YInGaAlSb4 (Pm, #6) | r²SCAN | density 4.847 g/cm³ | mean distance to the nearest neighbour 2.730 Å | lattice constant a 6.465 Å | lattice constant b 4.502 Å | lattice constant c 9.270 Å | β of the conventional cell 90.31 °
anatase (TiO2) | GGA-PBEsol | volume 11.3 Å³ per atom [lab value: volume 12.01 Å³/atom (diffraction)]
YInW2O8 (P-3m1, #164) | r²SCAN | volume 19.4 Å³ per atom
C2H2O4 (P21/c, #14), at 3 GPa | MACE-MPA-0+D3(BJ) (machine-learned potential) (remark: doubtful: it relaxed to a cell whose proportions differ from the given one's by over 8%) | lowest optical phonon at the zone centre (negative if imaginary) 34.73 cm⁻¹
YNi2Zn (R-3m, #166) | BLYP | density of states within about 0.2 eV of the Fermi level 0.604 states/eV per atom | mean Fermi velocity 3.992 10⁵ m/s
Li3LuSc2Te6 (P-31m, #162) | r²SCAN | mean electronic relative permittivity 8.918 | long-wavelength refractive index (mean over directions) 2.986
Ca2PdRh (Fm-3m, #225) | GGA-PBEsol | calculated band gap 0.00 eV
Ti2Co (I4/mcm, #140) | r²SCAN | lowest optical phonon at the zone centre (negative if imaginary) 137.1 cm⁻¹
ordered InAs0.4Sb0.6 (Imm2, #44), (001) biaxial strain, ε = -1.5% | GGA-PBEsol | energy relative to the unstrained cell 2.938 meV/atom | mean in-plane stress, positive in tension -0.999 GPa
BeCd2Zn2Te5 (Imm2, #44) | GGA-PBEsol | volume 29.0 Å³ per atom
HfTiNbSn (P4mm) | SOGGA | formation energy -0.34 eV per atom
TiRuIrSn (I-4m2, #119) | GGA-PBEsol | volume 15.4 Å³ per atom
CuCrO2 (Cmcm, #63), +3% [100] uniaxial strain | r²SCAN | highest zone-centre vibration of the computed cell 739.6 cm⁻¹ | largest spin moment on one atom 2.562 μB | energy relative to the unstrained cell 6.516 meV/atom | uniaxial stress, positive in tension 6.388 GPa [lab value: CuCrO2 (R-3m): ordered moment 2.8 μB (for Cr, give or take 0.2, the largest moment of an elliptical helix, at 5 K, by neutron diffraction, on a single crystal)]
1T-HfSe2, +2% strain along the [0001] axis, no transverse cell relaxation | PET-OMat-S+D3(BJ) (machine-learned potential) | energy relative to the unstrained cell 1.311 meV/atom | uniaxial stress, positive in tension 0.821 GPa
Mg2Hg2SSe3 (P3m1) | mTASK | hole mass (harmonic mean over directions) 0.331 m_e
GaB2P3 (P3m1, #156) | r²SCAN | hole mass (harmonic mean over directions) 0.277 m_e
Hf2AlSi2 (Immm, #71) | r²SCAN+SOC | calculated band gap 0.00 eV
AlNbO4 (F-43m), on the lattice of GaNbO4 | BLYP | calculated band gap 4.47 eV
ZnHfPtPd (F-43m, #216) | HSE06 (remark: doubtful: it includes the strain energy of another functional's geometry) | formation energy -0.93 eV per atom
NiPt3 (Pmmm) | BLYP | net magnetic moment 0.33 μB per atom
Sc2RuCo (P4/mmm, #123) | PET-OMAD-S (machine-learned potential) (remark: without LO-TO splitting) | highest zone-center phonon frequency 310 cm⁻¹
ScVO4 (P2/c, #13), -2.4% strain along the [010] axis, no transverse cell relaxation | HSE06 | calculated smallest direct gap 3.592 eV [lab value: unstrained ScVO4 (I41/amd): optical gap 3.49 eV (77 K, lowest band of the luminescence excitation spectrum)]
WPt2Cu (P4/mmm), -0.75% biaxial strain in the (100) plane | TM | density of states within about 0.2 eV of the Fermi level 0.453 states/eV per atom | mean Fermi velocity 5.501 10⁵ m/s | energy relative to the unstrained cell 2.512 meV/atom | mean in-plane stress, positive in tension -3.580 GPa
GaSb3As4 (P-3m1, #164) | GGA-PBEsol | density 6.654 g/cm³ | mean distance to the nearest neighbour 2.819 Å | lattice constant a 3.892 Å | lattice constant c 13.97 Å | mean distance from the Sb site to its 6 nearest neighbours 2.888 Å
ordered Zn0.5Cd0.5S (P-4m2, #115) | AM05 | calculated band gap 1.63 eV
HfTi4Mn (C2/m, #12) | r²SCAN | lattice constant a 9.591 Å | lattice constant b 4.475 Å | lattice constant c 5.515 Å | density 7.077 g/cm³ | mean distance to the nearest neighbour 2.552 Å | β of the conventional cell 122.6 °
B7AlN4P4 (P3m1, #156) | LDA (remark: doubtful: it includes the strain energy of another functional's geometry) | formation energy -0.61 eV per atom
Co2RuSi2 (I4/mmm, #139) | GGA-PBEsol (remark: without LO-TO splitting) | highest zone-center phonon frequency 531 cm⁻¹
WNi2 (Immm, #71) | PET-OMAD-S (machine-learned potential) | volume 12.0 Å³ per atom
WAl4 (I4/m) | HSE06 | volume 15.2 Å³ per atom
BeMn3S4 (Cm, #8) | HSE06 | largest spin moment on one atom 4.393 μB
Nb4CN3 (P-3m1, #164) | GGA-PBEsol | lowest optical phonon at the zone centre (negative if imaginary) 114.3 cm⁻¹ | resistivity from phonons at 300 K (in the basal plane) 17.57 μΩ cm | resistivity from phonons at 300 K (along c) 33.06 μΩ cm | electron-phonon coupling constant λ 0.282 | electrons' mean free path at 300 K 9.546 nm